Simulation summary

Cr2Sb3Nb3O14 [R-3m, No. 166]
functional: r2SCAN meta-GGA
net magnetization: 0.27 Bohr magnetons per atom

Mn4KO5F [P-4m2, No. 115]
functional: r2SCAN meta-GGA
net magnetization: 0.00 Bohr magnetons per atom

Hf2WTiO8 [Pm], -1.6% biaxial strain in the (001) plane
functional: r2SCAN meta-GGA
net magnetization: 0.12 Bohr magnetons per atom

Li2CoCl4 [Cmmm], +1% uniaxial strain along [010]
functional: DFT (PBEsol)
net magnetization: 0.43 Bohr magnetons per atom
experimental value: unstrained Li2CoCl4 (Cmmm): saturation moment per atom = 0.34 μB (powder, in a saturating field, 2.5 K, SQUID magnetisation at 70 kOe)